hybrid DFT (HSE06) run on Al2SiCN2 (space group #36) finished: calculated lowest direct bandgap = 4.97 eV, mass per unit volume = 3.26 g/cm3, E_hull (compound itself excluded from the hull) = 36 meV atom⁻¹
hybrid DFT (HSE06) run on TmAgS2 (space group #62) (remark: 4f levels left out) finished: calculated lowest direct bandgap = 3.09 eV
r²SCAN+rVV10 run on Li2Al2GeTe6 (space group #5) finished: calculated lowest direct bandgap = 1.30 eV
hybrid DFT (HSE06) run on ZnSBr2 (space group R3m) finished: calculated lowest direct bandgap = 3.59 eV
hybrid DFT (HSE06) run on BaLu2Te4 (space group #62) finished: calculated lowest direct bandgap = 1.40 eV, calculated band gap in the presence of spin-orbit coupling = 1.14 eV
r²SCANh run on Rb3La2AuS4 (space group #166) finished: calculated lowest direct bandgap = 3.07 eV, calculated band gap in the presence of spin-orbit coupling = 2.95 eV, mass per unit volume = 4.42 g/cm3, E_hull (compound itself excluded from the hull) = 25 meV atom⁻¹
hybrid DFT (HSE06) run on MgAl2Te4 (space group Pna21) finished: calculated lowest direct bandgap = 2.48 eV, calculated band gap in the presence of spin-orbit coupling = 2.25 eV
hybrid DFT (HSE06) run on YCu2ScTeSe3 (space group Pm) finished: calculated lowest direct bandgap = 1.37 eV, calculated band gap in the presence of spin-orbit coupling = 1.20 eV, mass per unit volume = 5.40 g/cm3, E_hull (compound itself excluded from the hull) = 50 meV atom⁻¹
hybrid DFT (HSE06) run on NaSi13C12H9 (space group #1) finished: calculated lowest direct bandgap = 3.40 eV
hybrid DFT (HSE06) run on BeCo2O4 (space group Pnma) finished: calculated lowest direct bandgap = 3.74 eV, mass per unit volume = 5.65 g/cm3, E_hull (compound itself excluded from the hull) = 29 meV atom⁻¹
hybrid DFT (HSE06) run on CaHg2O2 (space group #166) finished: calculated lowest direct bandgap = 2.37 eV
hybrid DFT (HSE06) run on Be7Si11C4N14 (space group #26) finished: calculated lowest direct bandgap = 5.02 eV, mass per unit volume = 3.24 g/cm3, E_hull (compound itself excluded from the hull) = 34 meV atom⁻¹
hybrid DFT (HSE06) run on LiLa2AsO6 (space group #148) finished: calculated lowest direct bandgap = 6.25 eV, mass per unit volume = 6.65 g/cm3, E_hull (compound itself excluded from the hull) = 36 meV atom⁻¹
hybrid DFT (HSE06) run on Rb31Ga(BF4)2Br24Cl6 (space group #160) finished: calculated lowest direct bandgap = 4.98 eV
hybrid DFT (HSE06) run on Be4ThN4 (space group #125) finished: calculated lowest direct bandgap = 4.03 eV, calculated band gap in the presence of spin-orbit coupling = 3.91 eV
hybrid DFT (HSE06) run on KAlSiO4 (space group #82) finished: calculated lowest direct bandgap = 6.45 eV
HSEsol run on CsTbTeCl2 (space group #62) (remark: 4f levels left out) finished: calculated lowest direct bandgap = 2.64 eV
hybrid DFT (HSE06) run on KNaLiBiO4 (space group #13) finished: calculated lowest direct bandgap = 2.96 eV, calculated band gap in the presence of spin-orbit coupling = 2.89 eV
hybrid DFT (HSE06) run on dysprosium oxide (space group #166) (remark: 4f levels left out) finished: calculated lowest direct bandgap = 4.60 eV; vs lab value: Dy2O3 (Ia-3): band gap = 5.0 eV
hybrid DFT (HSE06) run on LiGe2(AsO4)3 (space group #167) finished: calculated lowest direct bandgap = 4.34 eV, calculated band gap in the presence of spin-orbit coupling = 4.34 eV
hybrid DFT (HSE06) run on DyO(NO3) (space group #39) (remark: 4f levels left out) finished: calculated lowest direct bandgap = 4.72 eV
hybrid DFT (HSE06) run on Pr4O3I4 (space group #25) (remark: 4f levels left out) finished: calculated lowest direct bandgap = 1.65 eV, calculated band gap in the presence of spin-orbit coupling = 1.25 eV
hybrid DFT (HSE06) run on Na2CaCu2Ge2Se6 (space group #5) finished: calculated lowest direct bandgap = 2.41 eV, calculated band gap in the presence of spin-orbit coupling = 2.34 eV
hybrid DFT (HSE06) run on Ba2PbCeO6 (space group #14) finished: calculated lowest direct bandgap = 3.70 eV
hybrid DFT (HSE06) run on cadmium sulfide (space group #12) finished: calculated lowest direct bandgap = 2.30 eV; vs lab value: CdS (P63mc): band gap = 2.42 eV (bulk)
r²SCAN+rVV10 run on Al2BiSb (space group R3m) finished: calculated lowest direct bandgap = 0.89 eV
DFT (r2SCAN) run on SrAu2SnS4 (space group #20) finished: calculated lowest direct bandgap = 1.33 eV
hybrid DFT (HSE06) run on Zn2FeRu(P2O7)2 (space group #2) finished: calculated lowest direct bandgap = 3.46 eV
hybrid DFT (HSE06) run on Ti3Sn9O16 (space group C222) finished: calculated lowest direct bandgap = 2.10 eV
DFT (r2SCAN) run on titanium dioxide (space group #2) finished: calculated lowest direct bandgap = 2.88 eV; vs lab value: TiO2 (anatase, I41/amd): smallest direct gap = 3.98 eV (experiment quoted from earlier work)
hybrid DFT (HSE06) run on Rb2CuVSe4 (space group #70) finished: calculated lowest direct bandgap = 2.20 eV
HSEsol run on Cu2CdGeTe4 (space group #121) finished: calculated lowest direct bandgap = 0.77 eV, mass per unit volume = 6.14 g/cm3, E_hull (compound itself excluded from the hull) = -6 meV atom⁻¹; vs lab value: density = 6.12 g/cm³ (stannite, 300 K, X-ray)